Simulation summary

Experiment gives unstrained LaH2 (Fm-3m) a volume of 15.00 Å³/atom (diffraction). We ran GGA-PBE on fluorite-type LaH2 in Fm-3m (+0.75% uniaxial strain along [001]) and found that its volume per atom is 15.2 Å³ per atom.
When rhombohedral TiMg2SiO6 in R3, #146 is calculated with GGA-PBEsol, the crystallographic density Dx is 3.861 g/cc, the average nearest-neighbor distance ⟨dNN⟩ is 1.858 Å, the cell parameter a is 4.922 Å, the lattice parameter c is 13.56 Å and the mean distance d_avg of the 6 nearest atoms from the Si site is 1.812 Å.
We ran r²SCAN on tetragonal GaSb2PAs2 in I-4m2, #119 and found that its DOS near EF (about ±0.2 eV) is 0.281 states/eV per atom.
When monoclinic HfZrSiGe in Pm, #6 (lattice parameters set to ZrTiSiGe values) is calculated with revPBE, the calculated energy gap is 0.00 eV.
When orthorhombic Pt2VZrSi2 in Pmn21, #31 (alternating spin-up and spin-down (001) planes) is calculated with GGA-PBE, the magnetic moment is 0.00 μ_B/atom.
We ran optB88-vdW on rhombohedral Ge3Si3N8 in R3, #146 and found that its calculated lowest direct bandgap is 2.959 eV.
When inverse Heusler CoMn2Si in F-43m, #216 is calculated with PET-OMat-S (machine-learned potential), the volume per atom is 11.1 Å³ per atom.
We ran MACE-MPA-0 (machine-learned potential) on RhCo in R-3m and found that its volume per atom is 13.0 Å³ per atom.